LiO (space group P6̄m2, No. 187); optB88-vdW; calculated band gap: 1.97 eV [lab value: LiO (P63/mmc): optical gap 3.0 eV (powder, 295 K, UV/Vis diffuse reflectance)]
ordered PbSe₀.₆Te₀.₄ (space group Immm, No. 71), at 4 GPa; DFT (PBEsol) (remark: without LO-TO splitting); top optical phonon: 150 cm⁻¹